First-principles data

| formula | space group | system | experimental value | functional | remark | result |
|---|---|---|---|---|---|---|
| WMoSe2Te2 | P3m1 | neutral Mo-on-Te antisite (next to 3 Mo), 24-atom cell | - | HSE06 | - | calculated gap between filled and empty levels 0.594 eV; net spin moment of the cell 2 μB; largest spin moment on one atom 1.896 μB |
| rhombohedral PdNiSi4 | R-3m, #166 | (11-20) surface, 3.9 Å thick layer | - | PBEsol | - | density of states within about 0.2 eV of the Fermi level 0.374 states/eV per atom |
| In6As5Sb | Cm | (010) surface, 19.6 Å film | - | PBEsol | - | surface energy 0.57 J/m2 |
| Al4P3As | Cm | neutral As-on-Al antisite (site 1 of 4), 48-atom cell, from the pure elements | - | WC | doubtful: it includes the strain energy of another functional's geometry | formation energy 2.56 eV |
| zinc-blende aluminum arsenide | F-43m, #216 | (110) surface, 16.2 Å thick layer | - | LAK | doubtful: it includes the strain energy of another functional's geometry | surface energy 0.89 J/m2 |
| trigonal Ge4Si3C | P3m1, #156 | (11-20) surface, 7.5 Å thick layer | - | r2SCAN | - | surface energy 0.77 J/m2 |
| hexagonal silicon carbide | P-6m2, #187 | nanosheet, 2-layer | SiC (cubic, F-43m): ionisation energy = 7 eV (photoemission threshold) | LDA | doubtful | ionization energy 5.00 eV |
| monoclinic CoNbO4 | C2/m, #12 | - | - | PBE | doubtful: it includes the strain energy of another functional's geometry | formation energy -1.95 eV/atom |
| MgCdZn2S4 | P3m1 | (11-20) surface, 3.9 Å film | - | r2SCAN | - | ionization energy 6.54 eV |
| Sb4Se3Te3 | C2/m | sheet, 2 layers | - | PBE+D3(BJ) | - | ionization energy 4.87 eV |
| monoclinic thorium titanate | C2/m, #12 | (010) surface, 7.6 Å thick layer | - | r2SCAN | - | mean distance to the nearest neighbour 1.886 Å; distance between the film's outermost nuclei 6.166 Å; shortest distance between two atoms 1.761 Å |
| AgInS2 | Pna21 | (010) surface, 4.1 Å film | - | PBEsol | - | electron affinity 3.96 eV |
| tetragonal LaCuSb2 | P4/nmm, #129 | (100) surface, 8.7 Å thick layer | - | r2SCAN+rVV10 | doubtful: it includes the strain energy of another functional's geometry | surface energy 1.01 J/m2 |
| trigonal In2CO | P3m1, #156 | (11-20) surface, 5.5 Å thick layer | - | PBE | - | calculated band gap 0.00 eV |
| Sb3GaSe2Te4 | - | neutral Te monovacancy (site 2 of 4) in a sheet, 20-atom supercell | - | PBE | - | height between the outermost atoms 7.371 Å; mean outward shift of the defect site's first shell of neighbours -0.059 Å; largest shift of a host atom 1.198 Å |
| HfZrSSe3 | Pm | - | - | PBE+D3(BJ) | doubtful: the gap is so narrow that the bands may be inverted | hole mass (harmonic mean over directions) 0.297 m_e |
| TiAgZn3P4 | P-43m | S substituting for P, 1 in 16 | - | LDA | doubtful | density of states within about 0.4 eV of the Fermi level 0.308 states/eV per atom |
| Fe3N | P6322 | - | ordered moment = 2 μB (powder, for Fe, SQUID magnetometry) | PBE | - | density of states within about 0.4 eV of the Fermi level 0.862 states/eV per atom; spin polarisation near the Fermi level -43.59 %; largest spin moment on one atom 2.082 μB |
| rhombohedral LiMg2Pt | R-3m, #166 | neutral Mg on the Li site, biaxially strained by +2% in the (111) plane, supercell of 32 atoms, pure-element chemical potentials | - | r2SCAN+rVV10 | doubtful: it includes the strain energy of another functional's geometry | formation energy 0.23 eV |
| rock-salt manganese(II) oxide | - | (110) surface, 9.4 Å thick layer | - | LDA | not the ground state; doubtful: it includes the strain energy of another functional's geometry | surface energy 1.46 J/m2 |
| silicon-I | - | - | band gap = 1.11 eV (cubic) | PBE0 | - | calculated band gap 1.89 eV |
| orthorhombic HfPtGe2 | Pmn2_1, #31 | (100) surface, 5.7 Å thick layer | - | r2SCAN+rVV10+SOC | doubtful: it includes the strain energy of another functional's geometry | surface energy 1.70 J/m2 |
| O3-type sodium chromium disulfide | - | (11-20) surface, 7.1 Å thick layer | - | PBEsol | - | net magnetic moment 0.75 μB/atom |
| MgGeN2 | R3m | (11-20) surface, 6.4 Å film | - | PBEsol | - | mean distance to the nearest neighbour 1.848 Å; distance between the film's outermost nuclei 5.252 Å; shortest distance between two atoms 1.730 Å |
| orthorhombic ZnInAlO4 | Imma, #74 | - | - | PBEsol | - | mean electron effective mass 0.25 m_e |
| vacancy-ordered double perovskite Rb2SnCl6 | Fm-3m | (111) surface, 17.5 Å film | - | PBEsol | - | ionization energy 6.88 eV |
| tetragonal Cs2PtCl5F | I4mm, #107 | - | - | LDA | - | hole mass (harmonic mean over directions) 2.566 m_e; energy of mixing from Cs2PtF6 and Cs2PtCl6 in the Fm-3m structure 26.98 meV/atom |
| triclinic MgCdZnO3 | P1, #1 | - | - | WC | - | calculated widest gap near the Fermi level 0.730 eV; calculated gap between filled and empty levels 0.730 eV |
| zinc-blende magnesium selenide | - | (110) surface, 8.4 Å thick layer | bulk MgSe (zinc blende, F-43m): band gap = 4.05 eV (300 K) | HSE06@PBE | - | calculated smallest direct gap 3.757 eV |
| trigonal In2PAs | P3m1, #156 | (11-20) surface, 6.3 Å thick layer | - | PBEsol | - | mean distance to the nearest neighbour 2.549 Å; distance between the film's outermost nuclei 4.796 Å; shortest distance between two atoms 2.497 Å |
| tetragonal lanthanum aluminate | I4/mcm, #140 | (100) surface, 8.1 Å thick layer | - | PBE | - | electron affinity 2.38 eV |
| LaScTe | - | (100) film, about 9 Å thick (on the ordered crystal's own axes), with Nb for the outermost Sc | - | PBE | - | mean distance to the nearest neighbour 2.924 Å; height between the outermost atoms 7.457 Å; distance from a replaced site to the nearest atom of the rest of the film 2.793 Å |